compound	symmetry	method	remark	result	observed
Mn4Fe2Ga3	I4/mmm	r²SCAN	-	largest local moment 3.51 μB; saturation magnetic polarisation Js 0.00 T; Fermi-level spin polarization magnitude 0.00 %; FM stabilisation energy against the most favourable competing order -19 meV per magnetic atom	-
orthorhombic Nd3RuO7	No. 38	r²SCAN	4f moments left out	largest local moment 1.52 μB; saturation magnetic polarisation Js 0.00 T; FM stabilisation energy against the most favourable competing order -5.9 meV per magnetic atom	Nd3RuO7 (low-temperature monoclinic, P21/m): ordered moment 2.86 μB (for Ru, 1.5 K, powder neutron diffraction)
tetragonal MnFeCo2	No. 123	r²SCAN	-	largest local moment 3.12 μB; saturation magnetic polarisation Js 2.30 T; Fermi-level spin polarization magnitude 46 %; FM stabilisation energy against the most favourable competing order 191.4 meV per magnetic atom	-
monoclinic Fe2Ge3O8	No. 12	r2SCAN+U	-	largest local moment 3.37 μB; saturation magnetic polarisation Js 0.00 T; FM stabilisation energy against the most favourable competing order -2 meV per magnetic atom	-
hexagonal Ba3MnN3	No. 176	r²SCAN	-	largest local moment 0.96 μB; saturation magnetic polarisation Js 0.00 T; Fermi-level spin polarization magnitude 0.00 %; FM stabilisation energy against the most favourable competing order -9 meV per magnetic atom	-
rhombohedral CaIrF6	No. 148	r2SCAN+rVV10	the magnetic order is undecided	largest local moment 0.52 μB; saturation magnetic polarisation Js 0.10 T; FM stabilisation energy against the most favourable competing order 0.0 meV per magnetic atom	-
tetragonal Mn2FeAl3	No. 123	r²SCAN	the magnetic order is undecided	largest local moment 2.83 μB; saturation magnetic polarisation Js 0.44 T; Fermi-level spin polarization magnitude 7 %; FM stabilisation energy against the most favourable competing order -39 meV per magnetic atom	-
MnGeO3	Pnma	r²SCAN	-	largest local moment 4.14 μB; saturation magnetic polarisation Js 0.00 T; FM stabilisation energy against the most favourable competing order -29 meV per magnetic atom	MnGeO3 (orthopyroxene (enstatite type), Pbca): ordered moment 4.04 μB (for Mn, 4.2 K, second Mn sublattice, neutron diffraction)
CaMgFe4	F-43m	r²SCAN	-	largest local moment 2.77 μB; saturation magnetic polarisation Js 1.21 T; Fermi-level spin polarization magnitude 67 %; FM stabilisation energy against the most favourable competing order 23 meV per magnetic atom	-
Li4Mn2Si3O10	C2/c	r2SCAN+U	-	largest local moment 4.17 μB; saturation magnetic polarisation Js 0.00 T; FM stabilisation energy against the most favourable competing order -2 meV per magnetic atom	-
hexagonal Mn6Si2B	No. 189	r²SCAN	-	largest local moment 3.04 μB; saturation magnetic polarisation Js 1.91 T; Fermi-level spin polarization magnitude 0.00 %; FM stabilisation energy against the most favourable competing order 31 meV per magnetic atom	-
TiTa2O6	C2/m	r²SCAN	the magnetic order is undecided	largest local moment 0.52 μB; saturation magnetic polarisation Js 0.11 T; Fermi-level spin polarization magnitude 78 %; FM stabilisation energy against the most favourable competing order 4 meV per magnetic atom	-
monoclinic Mn5O8	No. 12	r2SCAN+U+rVV10	-	largest local moment 4.09 μB; saturation magnetic polarisation Js 0.00 T; FM stabilisation energy against the most favourable competing order -3 meV per magnetic atom	ordered moment 2.4 μB (for Mn, 9 K, neutron powder diffraction)
tetragonal Mn2RhPb	No. 119	r²SCAN	-	largest local moment 4.00 μB; saturation magnetic polarisation Js 0.00 T; Fermi-level spin polarization magnitude 0.00 %; FM stabilisation energy against the most favourable competing order -143 meV per magnetic atom	-
orthorhombic Mn2CoPb	No. 44	r²SCAN	-	largest local moment 3.89 μB; saturation magnetic polarisation Js 0.00 T; Fermi-level spin polarization magnitude 0.00 %; FM stabilisation energy against the most favourable competing order -11 meV per magnetic atom	-
trigonal K2LiMnH6	No. 164	r²SCAN	the magnetic order is undecided	largest local moment 1.56 μB; saturation magnetic polarisation Js 0.17 T; FM stabilisation energy against the most favourable competing order 0.0 meV per magnetic atom	-
cubic MnZrF6	Fm-3m	r²SCAN	the magnetic order is undecided	largest local moment 4.26 μB; saturation magnetic polarisation Js 0.42 T; FM stabilisation energy against the most favourable competing order -1 meV per magnetic atom	-
tetragonal Ni6GaSn	No. 123	r²SCAN	the magnetic order is undecided	largest local moment 0.52 μB; saturation magnetic polarisation Js 0.00 T; Fermi-level spin polarization magnitude 0.00 %; FM stabilisation energy against the most favourable competing order -2 meV per magnetic atom	-
Eu3PbO	Pm-3m	r²SCAN	-	largest local moment 6.69 μB; saturation magnetic polarisation Js 1.92 T; Fermi-level spin polarization magnitude 96 %; FM stabilisation energy against the most favourable competing order 22 meV per magnetic atom	-
trigonal Mn2Fe3Al4	No. 164	r²SCAN	-	largest local moment 3.29 μB; saturation magnetic polarisation Js 1.33 T; Fermi-level spin polarization magnitude 31 %; FM stabilisation energy against the most favourable competing order 73 meV per magnetic atom	-
Fe5Ge2	C2/m	r²SCAN	-	largest local moment 2.74 μB; saturation magnetic polarisation Js 1.75 T; Fermi-level spin polarization magnitude 39 %; FM stabilisation energy against the most favourable competing order 73.1 meV per magnetic atom	-
hexagonal CrS	No. 194	r²SCAN	-	largest local moment 3.34 μB; saturation magnetic polarisation Js 0.00 T; Fermi-level spin polarization magnitude 0.00 %; FM stabilisation energy against the most favourable competing order -84.7 meV per magnetic atom	CrS (C2/c): ordered moment 3.4 μB (for Cr, 77 K)
triclinic CuV2O6	No. 2	r2SCAN+U	the magnetic order is undecided	largest local moment 0.71 μB; saturation magnetic polarisation Js 0.11 T; FM stabilisation energy against the most favourable competing order 0.0 meV per magnetic atom	ordered moment 0.72 μB (for Cu, assuming one of two possible magnetic structures, extrapolated to 0 K, by neutron diffraction, on a powder)
CuMnTeO6	P42nm	r²SCAN	-	largest local moment 2.73 μB; saturation magnetic polarisation Js 0.25 T; FM stabilisation energy against the most favourable competing order -49 meV per magnetic atom	-
monoclinic Tl2Cr3Te6	No. 12	r2SCAN+rVV10	the magnetic order is undecided	largest local moment 3.15 μB; saturation magnetic polarisation Js 0.30 T; Fermi-level spin polarization magnitude 34 %; FM stabilisation energy against the most favourable competing order 3 meV per magnetic atom	-
cubic Y3VO6	No. 206	r2SCAN+U	the magnetic order is undecided	largest local moment 1.62 μB; saturation magnetic polarisation Js 0.17 T; FM stabilisation energy against the most favourable competing order 0.0 meV per magnetic atom	-
YCo2Zn10	Fmmm	r²SCAN	-	largest local moment 1.56 μB; saturation magnetic polarisation Js 0.18 T; Fermi-level spin polarization magnitude 10 %; FM stabilisation energy against the most favourable competing order 11 meV per magnetic atom	-
cubic Mn2Sc2O7	No. 227	r2SCAN+U	-	largest local moment 2.64 μB; saturation magnetic polarisation Js 0.63 T; FM stabilisation energy against the most favourable competing order 5 meV per magnetic atom	-
tetragonal Sr2FeO3Br	No. 129	r2SCAN+U+rVV10	-	largest local moment 3.76 μB; saturation magnetic polarisation Js 0.00 T; FM stabilisation energy against the most favourable competing order -186 meV per magnetic atom	-
CuMnP2Se6	P1	r2SCAN+rVV10	-	largest local moment 4.25 μB; saturation magnetic polarisation Js 0.21 T; Fermi-level spin polarization magnitude 100 %; FM stabilisation energy against the most favourable competing order 7 meV per magnetic atom	-
tetragonal Ni3Cu	No. 139	r²SCAN	-	largest local moment 0.75 μB; saturation magnetic polarisation Js 0.52 T; Fermi-level spin polarization magnitude 63 %; FM stabilisation energy against the most favourable competing order 55.3 meV per magnetic atom	-
tetragonal CoPd4	No. 139	r²SCAN	-	largest local moment 2.28 μB; saturation magnetic polarisation Js 0.52 T; Fermi-level spin polarization magnitude 58 %; FM stabilisation energy against the most favourable competing order 9 meV per magnetic atom	-